Simulation summary

crystal  space group  case  experiment  functional  remark  cell volume per atom [A^3/atom]
hexagonal WSi2  -  -0.8% uniaxial strain along [1-100]  unstrained WSi2 (I4/mmm): volume 13.48 Å³/atom (diffraction)  DFT (PBEsol)  -  13.3
tetragonal Hf5Zn2Al  I4/mmm  -  -  hybrid DFT (HSE06)  -  19.4
Hf6Bi2P  P-62m  -  -  revTPSS  -  20.8
orthorhombic HfCuPb  Pnma  -  -  DFT (r2SCAN)  -  19.3
tetragonal CaPt3B  P4mm  -  -  DFT (PBEsol)  -  15.4
Mn5Ge  P-62m  -  -  DFT (r2SCAN)  -  10.9
rhombohedral NaRuS3  R-3  -  -  MACE-MPA-0 (machine-learned potential)  -  22.4
SrYNaSe3  Cmcm  -  -  DFT (r2SCAN)  -  26.8
rhombohedral PdCu  R-3m  -  PdCu (Pm-3m): volume 13.34 Å³/atom (diffraction)  DFT (LDA)  -  12.7
Cd4LaZn  Pmma  -  -  DFT (PBEsol)  -  22.3
Nb2WHfO8  Cmmm  -  -  r²SCAN+D3(BJ)  -  11.8
orthorhombic Nb2MoO8  Cmm2  +1% biaxial strain in the (001) plane  -  PET-OMAD-S (machine-learned potential)  -  14.2
trigonal RuCoNi  P3m1  -  -  SevenNet-0 (machine-learned potential)  -  12.2
WSn2  Fddd  -  -  DFT (r2SCAN)  -  20.9
tetragonal HgTa2O6  P42/mnm  -3% biaxial strain in the (001) plane  -  DFT (PBEsol)  -  12.4
orthorhombic Pb4AgAuO6  Cmcm  at 20 GPa  -  PET-OMAD-S (machine-learned potential)  -  13.6
cubic UAuCu4  F-43m  +0.8% uniaxial strain along [001]  -  DFT (r2SCAN)  not the ground state; doubtful  15.1
rhombohedral Zn3Ga2Se6  R3  -2% biaxial strain in the (10-10) plane  -  DFT (r2SCAN)  -  23.3
tetragonal Co3Al4  I4/mmm  +1.5% biaxial strain in the (001) plane  -  DFT (PBEsol)  -  12.5
tetragonal ScAgGe2  P4/nmm  -  -  DFT (r2SCAN)  -  18.1
cubic BaNbS3  Pm-3m  +1.5% biaxial strain in the (001) plane  -  PET-MAD-S 1.6 (machine-learned potential)  -  23.8
monoclinic Fe5Co2  C2/m  -  -  DFT (PBEsol)  -  11.0
L12 FePd3  -  at 2.5 GPa  -  EAM (force field)  -  13.9
bromoform (CHBr3)  P63  at 4.5 GPa  -  HSE06+D3  -  19.4
monoclinic HfZr2PdNi3Sb4  Pm  -  -  DFT (r2SCAN)  -  19.3
rhombohedral Ti3Nb2V2N7  R3m  +0.75% biaxial strain in the (0001) plane  -  DFT (r2SCAN)  -  9.7
merenskyite (PdTe2)  -  -1.5% biaxial strain in the (10-10) plane  unstrained PdTe2 (P-3m1): volume 23.90 Å³/atom (113 K, diffraction)  DFT (r2SCAN)  -  24.7
tetragonal ZrPb  I41/amd  -  -  DFT (LDA)  -  22.5
monoclinic YAgTeSe  P2/m  -  -  PET-MAD-S 1.6 (machine-learned potential)  -  26.9
orthorhombic TiIrSi  Pnma  -1% uniaxial strain along [001]  -  DFT (PBEsol)  -  14.2
CdMgSe2  P3m1  -  -  PET-OMat-S+D3(BJ) (machine-learned potential)  -  27.3
In2Ga2STe5  Cm  +1.5% biaxial strain in the (100) plane  -  hybrid DFT (HSE06)  -  33.9